According to PBEsol, ZrO2 (P42/nmc) (+3% uniaxial strain along [110]) has an energy difference ΔE with respect to the unstrained lattice of 12.47 meV/atom and an applied uniaxial stress (σ > 0 for tension) of 12.28 GPa.
At the PBEsol level, AgAl3 (I4/mmm, no. 139) shows an average DOS within approximately ±0.2 eV of the Fermi level of 0.329 states/eV per atom, an average Fermi velocity of 13.33 10⁵ m/s, a G_VRH of 25.79 GPa, a Hill-averaged Young's modulus of 70.74 GPa, a C11 of 154.3 GPa and a C12 of 64.76 GPa.
At the r2SCAN level, platinum (Pt) (under uniaxial strain of +4.5% in the [110] direction) shows a mean atomic volume of 15.4 Å^3/atom. In experiments on unstrained Pt (Fm-3m), the volume is 15.09 Å³/atom (diffraction).
According to PBEsol, NaInSe2 (R-3m, no. 166) has a G_VRH of 25.18 GPa, a Hill-averaged Young's modulus of 62.96 GPa, a C11 of 88.18 GPa, a C12 of 29.76 GPa and a C13 of 22.24 GPa.
According to PBE, Nb3WAl2C2 (P3m1, no. 156) has a calculated band gap of 0.00 eV.
According to PET-OMAD-S (machine-learned potential), cooperite (platinum(II) sulfide) (at 7.5 GPa) has a C44 of 26.45 GPa, a ν_VRH of 0.425, a longitudinal sound velocity vl (polycrystalline) of 4.375 km/s, an isotropic aggregate VS of 1.576 km/s and a Debye temperature (elastic) of 206.2 K.
At the GFN1-xTB (tight binding) level, gallium phosphide (GaP) shows a mean atomic volume of 22.6 Å^3/atom. In the lab, it shows a volume of 20.24 Å³/atom (diffraction).
According to MACE-MPA-0 (machine-learned potential), lanthanum monotelluride (LaTe) (P63/mmc, no. 194) has a mean atomic volume of 34.6 Å^3/atom. Experiment gives LaTe (Fm-3m) a volume of 33.22 Å³/atom (diffraction).
According to SevenNet-l3i5 (machine-learned potential), La2Te2S (P-3m1) has a ΔHf of -1.67 eV/atom.
According to PBEsol, rutile magnesium fluoride (P42/mnm, no. 136) (at 6 GPa) has a ΔV/V0 of -5.313 %.
At the MEAM (force field) level, Mo (Im-3m) (+3% shear strain between [110] and [001]) shows an energy difference ΔE with respect to the unstrained lattice of 5.042 meV/atom and a shear stress σs of 3.458 GPa.
At the LDA level, potassium chloride (KCl) (at 8 GPa) shows a mean atomic volume of 22.9 Å^3/atom. When KCl (Fm-3m) at ambient pressure is measured, the volume is 31.15 Å³/atom (diffraction).